DFT results

hexagonal diamond Si [P6<sub>3</sub>/mmc] / PW91 / isotropic shear modulus μ (Hill approximation): 62.16 GPa / Young's modulus (Voigt–Reuss–Hill average): 151.3 GPa / elastic stiffness c11: 182.3 GPa / elastic stiffness c12: 48.81 GPa / elastic stiffness c13: 32.98 GPa; vs lab value: Si (Fd-3m): shear modulus 65 GPa (single crystal, approximate), Young's modulus 179 GPa
BaSnO<sub>2</sub> [Pma2] / rev-vdW-DF2 (remark: without LO-TO splitting) / highest Γ-point phonon frequency: 480 1/cm
ordered InTe<sub>0.25</sub>Se<sub>0.25</sub>S<sub>0.5</sub> [P3m1] / r2SCAN+D4 / direction-averaged hole mass m<sub>h</sub> (harmonic mean): 0.321 m_0
Pb<sub>7</sub>SSe<sub>3</sub>Te<sub>3</sub> [Cm] / vdW-DF-cx (remark: doubtful: it includes the strain energy of another functional's geometry) / formation energy: -0.5 eV atom⁻¹
ordered Mg<sub>0.375</sub>Zn<sub>0.625</sub>O [P3m1], +2% uniaxial strain along [1-100] / DFT (PBE) / volume per atom: 12 Å3/atom
MnFeNi6 [Cmmm], +3% biaxial strain in the (001) plane, other dimensions held / r2SCAN+rVV10 / DOS near E<sub>F</sub> (about ±0.4 eV): 0.516 states/eV per atom / DOS spin polarization near E<sub>F</sub>: -41.20 % / maximum local spin moment: 3.609 μ_B
SrSnTe3 [P63/mmc] / DFT (PBEsol) / DOS near E<sub>F</sub> (about ±0.2 eV): 0.685 states/eV per atom
Na<sub>2</sub>Au<sub>2</sub>PbGe [Cm], +3% biaxial strain in the (001) plane / DFT (PBE) / DOS near E<sub>F</sub> (about ±0.2 eV): 0.283 states/eV per atom / total energy per atom referenced to zero strain: 7.259 meV atom⁻¹ / average in-plane stress (σ<sub>xx</sub> + σ<sub>yy</sub>)/2 (tensile > 0): 1.535 GPa
AlSb [P-6m2] / rSCAN (remark: doubtful: it includes the strain energy of another functional's geometry) / formation energy: 0.4 eV atom⁻¹; vs lab value: AlSb (sphalerite, F-43m): formation enthalpy -12.44 kcal/mol, or -0.2697 eV/atom (298 K, extrapolated from 800 K with constant ΔCp, solid-electrolyte emf)
HfSnO<sub>4</sub> [Cmmm] / DFT (LDA) / ε<sub>s</sub>: 16
TiMo [Cmmm] / DFT (PBE) / volume per atom: 16 Å3/atom
NbW2CN2 [P3m1], at 8 GPa / DFT (r2SCAN) / volume per atom: 12 Å3/atom
TaNbN2 [P3m1], at 10 GPa / DFT (PBEsol) / DOS near E<sub>F</sub> (about ±0.4 eV): 0.297 states/eV per atom
ordered Hg<sub>0.25</sub>Zn<sub>0.75</sub>Te [Amm2] / DFT (LDA) / average electron effective mass: 0.06 m_0
BaNi<sub>2</sub>P<sub>2</sub>O<sub>8</sub> [R-3], +1.5% biaxial strain in the (10-10) plane / DFT (r2SCAN) / maximum local spin moment: 1.690 μ_B; vs lab value: unstrained BaNi2P2O8 (R-3): ordered moment 2 μB (for Ni, 4.2 K, neutron diffraction)
ordered HfS<sub>1.2</sub>Se<sub>0.8</sub> [Cm], -1% biaxial strain in the (001) plane / SevenNet-0+D3(BJ) (machine-learned potential) / total energy per atom referenced to zero strain: 1.987 meV atom⁻¹ / average in-plane stress (σ<sub>xx</sub> + σ<sub>yy</sub>)/2 (tensile > 0): -1.441 GPa
wurtzite AlP / DFT (PBEsol) / a: 3.861 Å / length of lattice vector c: 6.339 Å / calculated density: 2.352 g/cc / mean nearest-neighbour (NN) spacing: 2.366 Å / shortest bond length from Al to its first coordination sphere: 2.366 Å / longest Al–neighbour distance in the first coordination sphere: 2.376 Å; vs lab value: AlP (cubic, F-43m): density 2.4 g/cm³ (300 K)
Se [C2/m], at 4 GPa / DFT (PBEsol) (remark: doubtful: the k-mesh, or the interpolation on it, may be too coarse) / DOS near E<sub>F</sub> (about ±0.2 eV): 0.166 states/eV per atom
LiHgB2Si2 [P-3m1], at 3 GPa / DFT (PBE) / volume per atom: 14 Å3/atom
cubic KGeI<sub>3</sub> / PET-MAD-S 1.6 (machine-learned potential) / lowest optical phonon frequency at Γ (imaginary shown as negative): -85.05 1/cm
ZnGeN<sub>2</sub> [P2<sub>1</sub>/c], +0.75% biaxial strain in the (001) plane / DFT (LDA) / computed band gap E<sub>g</sub>: 1.7 eV; vs lab value: unstrained ZnGeN2 (Pna21): band gap 3.2 eV (powder, diffuse reflectance at room temperature)
Al<sub>3</sub>B<sub>5</sub>As<sub>8</sub> [Cm], +2% biaxial strain in the (010) plane / DFT (r2SCAN) / volume per atom: 18 Å3/atom
Mn<sub>2</sub>PBr [Cm], -2% uniaxial strain along [100] / PET-OMat-S (machine-learned potential) (remark: doubtful: it relaxed to a cell whose proportions differ from the given one's by over 8%) / total energy per atom referenced to zero strain: 1.270 meV atom⁻¹ / applied uniaxial stress (σ > 0 for tension): -1.186 GPa
GeSi<sub>5</sub>C<sub>5</sub>Sn [R3] / DFT (PBE) / isotropic aggregate V<sub>S</sub>: 5.472 km s⁻¹ / θ<sub>D</sub>^el: 766.2 K
WSSe [P-3m1] / DFT (LDA) / volume per atom: 18 Å3/atom
ordered HgS<sub>0.5</sub>Se<sub>0.5</sub> [R-3m] / DFT (LDA) / DOS near E<sub>F</sub> (about ±0.2 eV): 0.435 states/eV per atom / average band velocity magnitude at E<sub>F</sub>: 6.600 10⁵ m/s / isotropic shear modulus μ (Hill approximation): 26.45 GPa / Young's modulus (Voigt–Reuss–Hill average): 71.77 GPa / elastic stiffness c11: 116.9 GPa / elastic stiffness c12: 64.79 GPa
ordered Ba<sub>0.5</sub>Ca<sub>0.5</sub> [Pm-3m] / DFT (PBE) / DOS near E<sub>F</sub> (about ±0.2 eV): 1.710 states/eV per atom / average band velocity magnitude at E<sub>F</sub>: 2.377 10⁵ m/s
Sr<sub>4</sub>GeBr<sub>4</sub> [P-43m] / PET-OMat-S (machine-learned potential) / volume per atom: 42 Å3/atom
ordered Zn<sub>0.5</sub>Cd<sub>0.5</sub>O [P4/mmm] / DFT (r2SCAN) (remark: doubtful: so small a gap may close between the k-points) / computed band gap E<sub>g</sub>: 0.0 eV
diamond (C), -3% uniaxial strain along [001], other dimensions held / MACE-MPA-0 (machine-learned potential) / lowest optical phonon frequency at Γ (imaginary shown as negative): 1193 1/cm
TaSiC<sub>2</sub> [P6<sub>3</sub>mc] / DFT (PBE) / a: 3.212 Å / length of lattice vector c: 11.13 Å / calculated density: 7.782 g/cc / mean nearest-neighbour (NN) spacing: 1.969 Å / shortest bond length from Si to its first coordination sphere: 1.937 Å / longest Si–neighbour distance in the first coordination sphere: 1.946 Å
ordered Sc<sub>0.5</sub>Al<sub>0.5</sub>YN<sub>2</sub> [P-42m] / DFT (PBE) (remark: without LO-TO splitting) / highest Γ-point phonon frequency: 588 1/cm